First-principles data

At the rVV10 level, Cd1 Pb1 Se1 Te1 [R3m] shows a ΔH$_f$ of -0.22 eV per atom.
At the PET-OMat-S (machine-learned potential) level, ordered Hg$_{0.5}$Zn$_{0.5}$Te [P$\bar{4}$m2] (uniaxially strained by -4.5% along [001]) shows a minimum optical phonon frequency ω$_{min}$ at the Γ point (imaginary modes negative) of 30.50 cm^-1.
According to GW (G₀W₀@PBE), NaNbO$_3$ (sodium niobate) [R3m] has a theoretical minimum direct band gap of 5.020 eV. In the lab, NaNbO3 (Pbcm) shows a smallest direct gap of 4.45 eV (295 K, spectroscopic ellipsometry).
According to SevenNet-0+D3(BJ) (machine-learned potential), HfZr2TiSe8 [I-42m] has a second-order elastic constant C$_{11}$ of 142.4 GPa, a second-order elastic constant C$_{12}$ of 72.75 GPa, a second-order elastic constant C$_{13}$ of 71.38 GPa, a second-order elastic constant C$_{33}$ of 122.1 GPa and a second-order elastic constant C$_{44}$ of 2.77 GPa.
According to r2SCANh, Al1 In1 O6 Sc2 [R3] has a theoretical minimum direct band gap of 5.368 eV.
At the PBE level, Bi1 O6 Pb2 Ta1 [Fm$\bar{3}$m] shows a hole effective mass (harmonic mean over directions) of 0.337 mₑ.
At the PBEsol level, Al3 Cr1 O6 [R3] shows a ΔH$_f$ of -2.81 eV per atom.
According to PBEsol, As2 In6 P3 Sb1 [P$\bar{4}$m2] (at 6 GPa) (remark: doubtful: the gap is so narrow that the bands may be inverted) has a hole effective mass (harmonic mean over directions) of 0.073 mₑ.
At the GFN1-xTB (tight binding) level, Ge1 Si5 [Pmma] (uniaxially strained by -0.8% along [010]) shows an electron effective mass m* of 0.35 mₑ.
According to optB88-vdW, Hf1 O6 Pb2 Ti1 [Pmm2] (under biaxial strain of -2% in the (001) plane) has a strain-induced change in total energy of 7.564 meV per atom and a half-trace of the in-plane stress tensor (compression negative) of -4.038 GPa.
At the RPBE level, InAlP2 [P-6m2] (remark: doubtful) shows a D(E) averaged from about 0.2 eV below to about 0.2 eV above E$_F$ of 0.209 states/eV per atom.
At the PBEsol level, wurtzite InN [P63mc] (+0.5% biaxial strain in the (0001) plane) shows a cell volume per atom of 15.5 Å³ per atom. In the lab, unstrained InN (P63mc) shows a volume of 15.39 Å³/atom (diffraction).